First-principles data

| crystal | symmetry | system | method | remark | result | measured |
|---|---|---|---|---|---|---|
| delafossite ScCuO2 | R-3m | +0.5% biaxial strain in the (11-20) plane | MACE-MPA-0 (machine-learned potential) | - | lowest optical-branch frequency at the BZ center (negative for an imaginary mode) 126.1 cm⁻¹ | - |
| Al₃Ni₂Pt | P4/mmm | - | HSEsol | - | lowest optical-branch frequency at the BZ center (negative for an imaginary mode) 88.83 cm⁻¹ | - |
| Ag₅Pd | Cmmm | - | hybrid DFT (HSE06) | - | lowest optical-branch frequency at the BZ center (negative for an imaginary mode) 96.38 cm⁻¹ | - |
| ordered Ca₀.₂₅Sr₀.₇₅S | P4/mmm | ε_biax = +3% in the (100) plane, all other strains zero | r2SCAN+D3(BJ)-ATM | - | lowest optical-branch frequency at the BZ center (negative for an imaginary mode) 63.61 cm⁻¹; mean high-frequency relative permittivity 4.273; directionally averaged long-wavelength refractive index 2.067 | - |
| HfCo5 | Cmmm | - | SevenNet-0 (machine-learned potential) | - | lowest optical-branch frequency at the BZ center (negative for an imaginary mode) 96.26 cm⁻¹ | - |
| AuBrCs₂ | R3̄m | - | SevenNet-0 (machine-learned potential) | - | lowest optical-branch frequency at the BZ center (negative for an imaginary mode) 30.64 cm⁻¹ | - |
| AsNa₃Sb₂Sr₃ | P6̄2m | in the unit cell of Na₃Ba₃AsSb₂ | PET-OMat-S (machine-learned potential) | - | lowest optical-branch frequency at the BZ center (negative for an imaginary mode) 58.25 cm⁻¹ | - |
| Cu2CdSiSe4 | Pmn21 | +2% uniaxial strain along [100], other dimensions held | DFT-PBEsol | - | lowest optical-branch frequency at the BZ center (negative for an imaginary mode) 39.56 cm⁻¹ | - |
| S₂Ta | R3̄m | ε_biax = -2.4% in the (0001) plane | HSE06+D3(BJ) | - | lowest optical-branch frequency at the BZ center (negative for an imaginary mode) 248.5 cm⁻¹ | - |
| BaPbSe2 | P63/mmc | - | DFT-PBEsol | - | lowest optical-branch frequency at the BZ center (negative for an imaginary mode) 31.16 cm⁻¹ | - |
| O₉Si₄Sr | C2 | - | DFT-PBEsol | - | lowest optical-branch frequency at the BZ center (negative for an imaginary mode) 67.16 cm⁻¹; mean high-frequency relative permittivity 3.060; directionally averaged long-wavelength refractive index 1.749 | - |
| Li2HgSnSeTe3 | Cm | - | DFT-PBEsol | - | lowest optical-branch frequency at the BZ center (negative for an imaginary mode) 30.26 cm⁻¹ | - |
| LiBiTe2 | R-3m | - | DFT (LDA) | - | lowest optical-branch frequency at the BZ center (negative for an imaginary mode) 71.22 cm⁻¹ | - |
| Br₆CsIn₂Y | R3 | in the unit cell of CsLaIn₂Br₆ | DFT-PBEsol | - | lowest optical-branch frequency at the BZ center (negative for an imaginary mode) 29.07 cm⁻¹ | - |
| AlHNNa | P6₃mc | - | CAM-B3LYP | - | lowest optical-branch frequency at the BZ center (negative for an imaginary mode) 106.9 cm⁻¹ | - |
| PdSnZr | F4̄3m | - | PET-MAD-S 1.6 (machine-learned potential) | - | lowest optical-branch frequency at the BZ center (negative for an imaginary mode) 173.9 cm⁻¹ | - |
| As₄HgIn₄Se | R3m | - | PET-OMat-S (machine-learned potential) | - | lowest optical-branch frequency at the BZ center (negative for an imaginary mode) 22.25 cm⁻¹ | - |
| Pt4Cu | I4/m | - | DFT (r2SCAN) | - | lowest optical-branch frequency at the BZ center (negative for an imaginary mode) 98.66 cm⁻¹ | - |
| AsBiSe | C2/m | under 1.5 GPa pressure | rVV10 | - | lowest optical-branch frequency at the BZ center (negative for an imaginary mode) -39.61 cm⁻¹ | - |
| Ge₂Pt₃SiTi₃ | P3m1 | - | DFT-PBEsol | - | lowest optical-branch frequency at the BZ center (negative for an imaginary mode) 71.65 cm⁻¹; mean high-frequency relative permittivity 18.76; directionally averaged lattice thermal conductivity κL at 300 K 21.46 W/(m·K); κL (⊥ c, 300 K) 21.86 W/(m·K); κL,c(300 K) 20.66 W/(m·K); isotopically pure lattice thermal conductivity κ_pure at 300 K, averaged over x, y and z 21.88 W/(m·K) | - |
| GeS₂Se₂Sn | Cm | - | r2SCAN+D3(BJ) | - | lowest optical-branch frequency at the BZ center (negative for an imaginary mode) 79.50 cm⁻¹ | - |
| hafnon (HfO₄Si) | - | - | DFT-PBEsol | - | lowest optical-branch frequency at the BZ center (negative for an imaginary mode) 135.5 cm⁻¹; directionally averaged lattice thermal conductivity κL at 300 K 19.62 W/(m·K); κL (⊥ c, 300 K) 19.02 W/(m·K); κL,c(300 K) 20.83 W/(m·K); isotopically pure lattice thermal conductivity κ_pure at 300 K, averaged over x, y and z 19.75 W/(m·K) | thermal conductivity 13.3 W/(m K) (polycrystal, 97.6% dense, 303 K, laser flash and hot disk), thermal conductivity 11 W/(m K) (polycrystal, 295 K) |
| CrRh₃ | Pm3̄m | - | DFT-PBEsol | - | lowest optical-branch frequency at the BZ center (negative for an imaginary mode) 169.7 cm⁻¹ | - |
| Be4SeO7 | F-43m | - | PET-OMat-S+D3(BJ) (machine-learned potential) | - | lowest optical-branch frequency at the BZ center (negative for an imaginary mode) 159.3 cm⁻¹ | - |
| TiSn2O6 | P-31m | - | DFT (LDA) | - | lowest optical-branch frequency at the BZ center (negative for an imaginary mode) 74.31 cm⁻¹; mean high-frequency relative permittivity 5.749; directionally averaged long-wavelength refractive index 2.398; linear birefringence (e-ray index minus o-ray index) -0.004 | - |
| D03 Fe₃Ga | - | under 4 GPa pressure | PET-OMat-S (machine-learned potential) | - | lowest optical-branch frequency at the BZ center (negative for an imaginary mode) 215.5 cm⁻¹ | - |
| AlAs₄Ga₂Tl | I4̄2m | - | hybrid DFT (HSE06) | - | lowest optical-branch frequency at the BZ center (negative for an imaginary mode) 59.33 cm⁻¹ | - |
| Pd₂Ti | I4/mmm | +2% [100] uniaxial strain | EAM (force field) | - | lowest optical-branch frequency at the BZ center (negative for an imaginary mode) 154.4 cm⁻¹ | - |
| Cs2NaGaI4 | P2/m | - | PET-OMat-S (machine-learned potential) | - | lowest optical-branch frequency at the BZ center (negative for an imaginary mode) 19.66 cm⁻¹ | - |
| Sc2InGaO6 | P-3m1 | -3% uniaxial strain along [0001] | DFT-PBEsol | - | lowest optical-branch frequency at the BZ center (negative for an imaginary mode) 71.28 cm⁻¹ | - |
| Ti2N | Cmcm | - | GFN1-xTB (tight binding) | doubtful: it relaxed to a cell whose proportions differ from the given one's by over 8% | lowest optical-branch frequency at the BZ center (negative for an imaginary mode) 122.1 cm⁻¹ | - |
| Pb3Hg5S6Se2 | P3m1 | on the lattice of Cd3Hg5S6Se2 | DFT-PBEsol | - | lowest optical-branch frequency at the BZ center (negative for an imaginary mode) -44.62 cm⁻¹ | - |